Calculations on Ba₂CuScO₄ (P4/mmm, tetragonal) with r2SCAN+U+rVV10 yield a bulk modulus of 100 GPa. With r2SCAN+rVV10, we obtain for La3Pt2Cu (Pnma) a bulk modulus of 67 GPa. With r2SCAN+rVV10, we obtain for Pd₃Se₂ (R32, rhombohedral) a bulk modulus of 105 GPa. Calculations on YAlGeO5 (Pbam) with DFT-r2SCAN yield a bulk modulus of 198 GPa. Calculations on AgMgInSe3 (C2221) with r2SCAN+rVV10 yield a bulk modulus of 52 GPa. Measurements on Lu2O3 (Ia-3) find a bulk modulus of 144 GPa (powder, equation of state). With DFT-r2SCAN, we obtain for B-type lutetium(III) oxide a bulk modulus of 171 GPa. With DFT-r2SCAN, we obtain for Li₂Mg₂Cu (R3̄m, rhombohedral) a bulk modulus of 38 GPa. In experiments on P2O5 (amorphous), the bulk modulus is 24.8 GPa (293 K). Calculations on o'-P2O5 (Pnma) with r2SCAN+rVV10 yield a bulk modulus of 49 GPa. Calculations on Al₃Si (Pm3̄m, cubic) with DFT-r2SCAN yield a bulk modulus of 88 GPa. Calculations on Nb₃Rh₇ (C2/m, monoclinic) with r2SCAN+rVV10 yield a bulk modulus of 269 GPa. With DFT-r2SCAN, we obtain for In₂SnO₅ (Cmcm, orthorhombic) a bulk modulus of 161 GPa. With DFT-r2SCAN, we obtain for Li₂HgSiO₄ (Pmn2₁, orthorhombic) a bulk modulus of 89 GPa. Calculations on GdSiBr (P3̄m1, trigonal) with r2SCAN+rVV10 yield a bulk modulus of 37 GPa. Calculations on Ag₁₆Cd₈RhSi₇O₃₂ (P1, triclinic) with DFT-r2SCAN yield a bulk modulus of 80 GPa. With DFT-r2SCAN, we obtain for LiAgTiF₆ (P321, trigonal) a bulk modulus of 43 GPa. Calculations on Heusler LiRhGa₂ with DFT-r2SCAN yield a bulk modulus of 125 GPa. Calculations on CuCrAs2S6 (C2) with r2SCAN+rVV10 yield a bulk modulus of 36 GPa. Calculations on příbramite (CuSbSe2) (Pnma) with r2SCAN+rVV10 yield a bulk modulus of 49 GPa. With DFT-r2SCAN, we obtain for Ti₃Zn₂In₂ (Cmmm, orthorhombic) a bulk modulus of 103 GPa. With DFT-r2SCAN, we obtain for SrMg₆Si₂ (C2/m, monoclinic) a bulk modulus of 42 GPa. Calculations on RuCd3Zn4Sn8Sb16 (I-4) with r2SCAN+rVV10 yield a bulk modulus of 48 GPa. Calculations on Hf₂ZrGaN (Cmcm, orthorhombic) with DFT-r2SCAN yield a bulk modulus of 165 GPa. Calculations on Cs2AsTe3 (P21/c) with r2SCAN+rVV10 yield a bulk modulus of 15 GPa. Calculations on Na2CN2 (C2/m) with r2SCAN+rVV10 yield a bulk modulus of 50 GPa. In the lab, NiCO3 (R-3c) shows a bulk modulus of 131 GPa. Calculations on calcite-type nickel(II) carbonate with DFT-r2SCAN yield a bulk modulus of 147 GPa. With DFT-r2SCAN, we obtain for Ba2NbO4 (I4/mmm) a bulk modulus of 121 GPa. With r2SCAN+rVV10, we obtain for LaPt3As (P4/nmm) a bulk modulus of 161 GPa. With DFT-r2SCAN, we obtain for TaVO₅ (Pnma, orthorhombic) a bulk modulus of 124 GPa. With r2SCAN+rVV10, we obtain for barium hexathiodiphosphate(IV) (P2₁/c, monoclinic) a bulk modulus of 29 GPa. Calculations on NaTa4O8 (Cm) with DFT-r2SCAN yield a bulk modulus of 182 GPa. With DFT-r2SCAN, we obtain for LaMgTl (P6̄2m, hexagonal) a bulk modulus of 51 GPa. With r2SCAN+U+rVV10, we obtain for double perovskite Ba₂NiMoO₆ a bulk modulus of 150 GPa.